First-principles data

Task: estimate the DFT-PBEsol result for HfSiC₂ (space group P3m1, #156).
Answer: incompressibility 177 GPa

Task: estimate the SevenNet-0 (machine-learned potential) result for FePtNi2 (space group P2/m) (remark: without LO-TO splitting).
Answer: maximum zone-center phonon frequency (no LO-TO splitting) 239 cm^-1

Q: What does DFT-PBE give for HfMn₂Pd₉ (space group R3̄m, #166)?
A: The magnetization M is 0.0 μB/atom.

Task: estimate the DFT-PBE result for CrVO₃ (space group R32, #155) ((0001) in-plane biaxial strain of +1%).
Answer: cell volume per atom 10 Å3/atom

When LiF (cubic, Fm-3m) at ambient pressure is measured, the density is 2.635 g/cm³ (293 K).
Q: What does DFT-PBEsol give for wurtzite lithium fluoride (space group P6₃mc, #186) (at 6 GPa)?
A: The crystallographic density D_x is 2.482 g cm⁻³, the nearest-neighbor distance averaged over all atoms is 1.848 Å and the shortest Li nearest-neighbor distance is 1.848 Å.

Task: estimate the DFT (LDA) result for NiCu₃ (space group R3̄m, #166) ((0001) in-plane biaxial strain of +0.5%).
Answer: DOS within ~0.2 eV of E_F 0.537 states/eV per atom, Fermi-surface average of v_F 5.282 10⁵ m/s, strain energy 0.754 meV atom⁻¹ and average in-plane stress (σ_xx + σ_yy)/2 (tensile > 0) 2.001 GPa

In the lab, AgGaS2 (chalcopyrite, I-42d) at ambient pressure shows an electronic permittivity of 5.7 and a refractive index of 2.32.
Q: What does DFT-PBEsol give for tetragonal silver gallium disulfide (at 2 GPa) (remark: doubtful)?
A: The mean clamped-ion dielectric constant is 7.555 and the direction-averaged n(0) is 2.749.

Task: estimate the GFN1-xTB (tight binding) result for ordered AlP₀.₂₅As₀.₇₅ (space group Pmm2, #25) (remark: without LO-TO splitting).
Answer: maximum zone-center phonon frequency (no LO-TO splitting) 404 cm^-1

Task: estimate the DFT-r2SCAN result for ordered Ba₀.₅Sr₀.₅Hf₀.₅Ti₀.₅O₃ (space group F4̄3m, #216).
Answer: calculated energy band gap 2.9 eV

As measured, unstrained NaMnO2 (C2/m) has a volume of 10.70 Å³/atom (diffraction).
Q: What does DFT-PBEsol give for sodium manganese(III) oxide (NaMnO₂) (space group P1̄, #2) ((001) in-plane biaxial strain of -1%)?
A: The cell volume per atom is 11 Å3/atom.

Experimentally, unstrained MoN (hexagonal) has a density of 9.18 g/cm³ (theoretical density).
Task: estimate the DFT-PBEsol result for delta2-molybdenum mononitride ((0001) in-plane biaxial strain of +0.5%).
Answer: lattice parameter a 2.847 Å, lattice constant c 5.623 Å, crystallographic density D_x 9.253 g cm⁻³, nearest-neighbor distance averaged over all atoms 2.163 Å, shortest Mo–X distance (X in the first shell) 2.163 Å and first-shell Mo bond distance (max.) 2.163 Å

Q: What does DFT-PBE give for L10 NiFe (+1.5% [001] uniaxial strain)?
A: The lowest Γ-point phonon frequency excluding acoustic modes (imaginary reported as negative) is 195.1 cm^-1.

When unstrained BN (P63/mmc) is measured, the volume is 9.04 Å³/atom (diffraction).
Q: What does rev-vdW-DF2 give for h-boron nitride (-0.8% [112̄0] uniaxial strain)?
A: The cell volume per atom is 9 Å3/atom.

Task: estimate the PET-MAD-S 1.6 (machine-learned potential) result for Pb₂GaVO₆ (space group P4/mmm, #123) (at 12 GPa).
Answer: cell volume per atom 11 Å3/atom

Task: estimate the DFT-PBE result for Pb₂BiTaO₆ (space group R3̄, #148) (+1% [112̄0] uniaxial strain) (remark: doubtful).
Answer: directionally averaged hole effective mass (harmonic mean) 0.503 m_0

Task: estimate the DFT-PBEsol result for Pb₂CGe (space group P3m1, #156).
Answer: crystallographic density D_x 9.449 g cm⁻³, nearest-neighbor distance averaged over all atoms 2.385 Å, lattice parameter a 3.381 Å, lattice constant c 17.71 Å and average distance from the Pb site to its first coordination shell 2.718 Å

Task: estimate the PBE+D3(BJ) result for ReMoS₂Se₂ (space group P6̄m2, #187).
Answer: calculated energy band gap 0.0 eV

Task: estimate the SCAN result for ordered LiTa₀.₅Nb₀.₅O₃ (space group C2, #5) ((100) in-plane biaxial strain of +2%) (remark: doubtful).
Answer: electron effective mass m* 3.10 m_0

Task: estimate the DFT-PBEsol result for ordered In₀.₅Al₁.₅O₃ (space group Cm, #8).
Answer: cell volume per atom 11 Å3/atom

Q: What does HSE06@PBE give for MgSn5O6 (space group P4mm) (+1.5% biaxial strain in the (001) plane)?
A: The calculated E_g^dir is 2.159 eV.

Q: What does DFT-PBE give for WMo₂ (space group P3̄m1, #164)?
A: The DOS within ~0.2 eV of E_F is 0.564 states/eV per atom.

Task: estimate the DFT-PBE result for ordered CuMnAs₀.₅Sb₀.₅ (space group P4mm, #99) (+2.4% [001] uniaxial strain) (remark: not the ground state).
Answer: DOS within ~0.2 eV of E_F 0.604 states/eV per atom, electron spin polarization in an energy window around E_F -33.67 % and largest local spin magnetic moment μ_spin 3.429 μ_B

Q: What does DFT-PBEsol give for GeGa4Te7 (space group P-3m1) (remark: doubtful: it includes the strain energy of another functional's geometry)?
A: The formation enthalpy is -0.2 eV/atom.

Task: estimate the HSE06@PBE result for Na2CO3 (space group C2/m) (+3% uniaxial strain along [001]).
Answer: calculated energy band gap 5.8 eV